According to TM, the (001) surface of orthorhombic LaSn (space group Cmcm) (thickness t = 6.6 Å) has a calculated E_gap of 0.00 eV. At the HISS level, Tl2HgGeTe4 (space group I-42m) shows a calculated E_gap of 0.89 eV. According to HSE06 hybrid DFT, orthorhombic BiInS3 (space group Pnma) has a calculated E_gap of 2.36 eV. Experiment gives BiInS3 (Pnma) a band gap of 1.3 eV (film, 500 nm, optical absorption). At the HSE06 hybrid DFT level, the (11-20) surface of rhombohedral NbV2C2 (space group R-3m) (thickness t = 9.0 Å) shows a calculated E_gap of 0.00 eV. At the r2SCAN+SOC level, trigonal Mg6PtAg2 (space group P-3m1) shows a calculated E_gap of 0.00 eV. According to r2SCAN meta-GGA, Fr4RbBr5 (space group Immm) has a calculated E_gap of 4.45 eV. According to DFT (PBEsol), the (100) surface of tetragonal Cu2MnSiS4 (space group I-42m) (thickness t = 10.6 Å) has a calculated E_gap of 0.18 eV. According to HISS, the (100) surface of orthorhombic RbAu2AsS4 (space group I222) (thickness t = 9.3 Å) has a calculated E_gap of 2.55 eV. According to DFT (PBEsol), the (110) surface of monoclinic Ba2Ir3O8 (space group C2/m) (thickness t = 11.1 Å) has a calculated E_gap of 0.00 eV. According to r2SCAN meta-GGA, a (100) film of Ba2MgF6 (about 8 Å thick (on the ordered crystal's own axes)) has a calculated E_gap of 6.82 eV. At the LDA+U level, the (101) surface of tetragonal MnFe2F8 (space group I-42m) (thickness t = 8.7 Å) (remark: not the ground state) shows a calculated E_gap of 1.35 eV. According to AM05, orthorhombic Ag2RhAu (space group Cmmm) has a calculated E_gap of 0.00 eV. At the HSE06 hybrid DFT level, the (100) surface of orthorhombic Ca2Pd2Ag (space group Immm) (thickness t = 6.7 Å) shows a calculated E_gap of 0.00 eV. According to r2SCAN+rVV10, the (100) surface of tetragonal YNiP2 (space group I-4m2) (thickness t = 7.5 Å) has a calculated E_gap of 0.00 eV. According to DFT-LDA, the (100) surface of YAu2Al2 (space group I4/mmm) (4.1 Å film) has a calculated E_gap of 0.00 eV. According to DFT (PBEsol), the (100) surface of orthorhombic Zn3SSeTe (space group Imm2) (thickness t = 8.1 Å) has a calculated E_gap of 1.54 eV.